- WCo2Ni (P4/mmm): DFT (LDA) (remark: doubtful: the average over energy may be far from the value at the Fermi level itself, and can even change the other way) DOS within ~0.2 eV of EF 0.524 states/eV per atom
- A-type La2O3, +1.6% biaxial strain in the (10-10) plane: PET-OMat-S (machine-learned potential) cell volume per atom 16.8 A^3/atom; vs expt.: unstrained La2O3 (Ia-3): volume 18.62 Å³/atom (diffraction)
- AlGaInAs3 (No. 8): mBEEF enthalpy of formation -0.46 eV atom⁻¹
- Ti2Hf (No. 191), on the lattice of HfZr2: DFT-r2SCAN mean NN distance 2.970 Å, mean distance between the titanium site and the 11 closest atoms 3.150 Å